DFT results

Calculations on In5PSb4 [#160] with PW91 yield a formation energy of -0.13 eV/atom. With PET-MAD-S 1.6 (machine-learned potential), we obtain for Ta4CN [#147] a formation energy of -0.89 eV/atom. Calculations on SnZrSr2O6 [#83] (ε_biax = +0.5% in the (110) plane) with GGA-PBEsol yield a lattice constant a of 5.716 Å, a lattice constant c of 4.178 Å, a density of 5.854 g/cm³, a mean distance to the nearest neighbour of 2.177 Å, a shortest distance from Sn to its first shell of neighbours of 2.047 Å and a longest distance from Sn to its first shell of neighbours of 2.089 Å. Calculations on TaTiW5Mo [R3m] with PET-OMat-S (machine-learned potential) yield a lowest optical phonon at the zone centre (negative if imaginary) of 114.5 cm⁻¹. With WC, we obtain for CdZnB4H16 [#35] a theoretical band gap of 3.74 eV. With HSEsol, we obtain for Rh2FeCuF12 [#2] a theoretical band gap of 0.00 eV. With LDA, we obtain for MnPTe3 [#12] a formation energy of 0.04 eV/atom. Calculations on SnSrO2 [#11] (sheared by +2.25% between the [001] and [010] axes) with HSE06 yield a theoretical band gap of 2.61 eV. With r²SCAN, we obtain for Zr3HfO8 [#21] a formation energy of -3.79 eV/atom. With PET-MAD-S 1.6 (machine-learned potential), we obtain for HfTaC2 [#12] a bulk modulus of 237 GPa. Calculations on In2O3 (diindium trioxide) [#12] with r²SCAN yield a volume of 13.3 Å³/atom. In the lab, In2O3 (R-3c) shows a volume of 12.61 Å³/atom (diffraction). Calculations on Zn2CoK3F9 [#12] with PBE+U yield a volume of 14.1 Å³/atom.